Computed values

crystal	space group	lab value	functional	result
ordered Ba0.5Sr0.5ZrO3	Pmc2_1, no. 26	-	r²SCAN	ε_∞ 4.37; lowest optical phonon frequency ω_opt(Γ) 54 cm⁻¹; frequency of the highest optical mode at the Γ point (LO–TO splitting included) 796 cm⁻¹; average frequency ω_avg of the polar lattice vibrations 125 cm⁻¹
TlAcTe2	P6_3/mmc, no. 194	-	r²SCAN	ε_∞ 7.56
Ac2CdSe4	Fd-3m, no. 227	-	r²SCAN	ε_∞ 5.83
phosphorus oxynitride	Pna2_1, no. 33	-	HSE	ε_∞ 2.62; lowest optical phonon frequency ω_opt(Γ) 93 cm⁻¹; frequency of the highest optical mode at the Γ point (LO–TO splitting included) 1519 cm⁻¹
antimony phosphate	Cm, no. 8	-	HSE	ε_∞ 3.15; lowest optical phonon frequency ω_opt(Γ) 105 cm⁻¹; frequency of the highest optical mode at the Γ point (LO–TO splitting included) 1213 cm⁻¹
NaZnVO4	I-4, no. 82	-	r²SCAN	ε_∞ 3.06; lowest optical phonon frequency ω_opt(Γ) 128 cm⁻¹; frequency of the highest optical mode at the Γ point (LO–TO splitting included) 917 cm⁻¹; average frequency ω_avg of the polar lattice vibrations 206 cm⁻¹
Ra2SrBr6	P-62m, no. 189	-	r²SCAN	ε_∞ 3.48
R-niobium pentoxide	C2/m, no. 12	-	r²SCAN	ε_∞ 4.71; min. optical phonon freq. 125 cm⁻¹; frequency of the highest optical mode at the Γ point (LO–TO splitting included) 988 cm⁻¹; polar coupling factor 1/ε(∞) − 1/ε(0) 0.166
cesium tin chloride	R3m, no. 160	-	r²SCAN	ε_∞ 4.51
Zn4TeS3	I-42m	-	r²SCAN	ε_∞ 6.10; lowest optical phonon frequency ω_opt(Γ) 79 cm⁻¹; frequency of the highest optical mode at the Γ point (LO–TO splitting included) 327 cm⁻¹; polar coupling factor 1/ε(∞) − 1/ε(0) 0.0570
Rb2(Cl3)(ClO4)	I-42m	-	HSE	ε_∞ 2.32; lowest optical phonon frequency ω_opt(Γ) -25 cm⁻¹; frequency of the highest optical mode at the Γ point (LO–TO splitting included) 1168 cm⁻¹
RaSrHf2O6	Cmcm, no. 63	-	r²SCAN	ε_∞ 4.25; lowest optical phonon frequency ω_opt(Γ) 54 cm⁻¹; frequency of the highest optical mode at the Γ point (LO–TO splitting included) 814 cm⁻¹; average frequency ω_avg of the polar lattice vibrations 84 cm⁻¹
TaO2Br	Cmcm	-	r²SCAN	ε_∞ 5.11
cubic spinel zinc thioaluminate	-	-	r²SCAN	ε_∞ 5.81; lowest optical phonon frequency ω_opt(Γ) 126 cm⁻¹; frequency of the highest optical mode at the Γ point (LO–TO splitting included) 478 cm⁻¹; average frequency ω_avg of the polar lattice vibrations 276 cm⁻¹
Sm3CuSnS7	P6_3, no. 173	-	r²SCAN	ε_∞ 7.08; lowest optical phonon frequency ω_opt(Γ) 40 cm⁻¹; frequency of the highest optical mode at the Γ point (LO–TO splitting included) 394 cm⁻¹; average frequency ω_avg of the polar lattice vibrations 151 cm⁻¹
NaI2O4F3	C2/m, no. 12	-	r²SCAN	ε_∞ 3.05; lowest optical phonon frequency ω_opt(Γ) 54 cm⁻¹; frequency of the highest optical mode at the Γ point (LO–TO splitting included) 897 cm⁻¹; lowest polar transverse optical phonon frequency ω_TO 54 cm⁻¹; static birefringence 3.27
BiAuO2	P2_1/m, no. 11	-	r²SCAN	ε_∞ 6.70; lowest optical phonon frequency ω_opt(Γ) 57 cm⁻¹; frequency of the highest optical mode at the Γ point (LO–TO splitting included) 648 cm⁻¹; average frequency ω_avg of the polar lattice vibrations 73 cm⁻¹
half-Heusler TiIrSb	-	-	r²SCAN	ε_∞ 16.12
TlGe2SbSe6	P1, no. 1	-	GGA-PBEsol	ε_∞ 11.16; lowest optical phonon frequency ω_opt(Γ) 20 cm⁻¹; frequency of the highest optical mode at the Γ point (LO–TO splitting included) 292 cm⁻¹; ν(Tl) for oscillation in unison with its own images 35 cm⁻¹
DySI	Pmmn	-	r²SCAN	ε_∞ 4.48
KI3Cl2	P2/c, no. 13	-	r²SCAN	ε_∞ 5.15
silver zinc phosphate	I-4, no. 82	-	r²SCAN	ε_∞ 3.06; lowest optical phonon frequency ω_opt(Γ) 58 cm⁻¹; frequency of the highest optical mode at the Γ point (LO–TO splitting included) 1098 cm⁻¹; average frequency ω_avg of the polar lattice vibrations 111 cm⁻¹
2H-tungsten diselenide	-	-	r²SCAN	ε_∞ 11.02; min. optical phonon freq. 15 cm⁻¹; frequency of the highest optical mode at the Γ point (LO–TO splitting included) 308 cm⁻¹; largest principal refractive index 3.73; average transverse effective charge of tungsten -0.86 e
potassium fluoride	Pm-3m, no. 221	KF (Fm-3m): electronic permittivity 1.85	r²SCAN	ε_∞ 2.11; min. optical phonon freq. 164 cm⁻¹; frequency of the highest optical mode at the Γ point (LO–TO splitting included) 323 cm⁻¹; polar coupling factor 1/ε(∞) − 1/ε(0) 0.351
LiNbWO6	P-42_1m, no. 113	-	r²SCAN	ε_∞ 4.97; lowest optical phonon frequency ω_opt(Γ) 45 cm⁻¹; frequency of the highest optical mode at the Γ point (LO–TO splitting included) 980 cm⁻¹
LiInGe2Se4	C2/m, no. 12	-	r²SCAN	ε_∞ 14.63
Te3O7	P-1, no. 2	-	r²SCAN	ε_∞ 4.81
NaBe2F5	P321, no. 150	-	r²SCAN	ε_∞ 1.87
zinc phosphorus trisulfide	C2/m, no. 12	-	r²SCAN	ε_∞ 6.01
SrBiO2Cl	Cmcm, no. 63	-	r²SCAN	ε_∞ 3.88; lowest optical phonon frequency ω_opt(Γ) 81 cm⁻¹; frequency of the highest optical mode at the Γ point (LO–TO splitting included) 597 cm⁻¹; average frequency ω_avg of the polar lattice vibrations 112 cm⁻¹
LiAlF4	P21/c	-	GGA-PBEsol	ε_∞ 2.05; lowest optical phonon frequency ω_opt(Γ) 87 cm⁻¹; frequency of the highest optical mode at the Γ point (LO–TO splitting included) 800 cm⁻¹; polar coupling factor 1/ε(∞) − 1/ε(0) 0.344
SrMg2Sb2	P-3m1, no. 164	-	r²SCAN	ε_∞ 8.48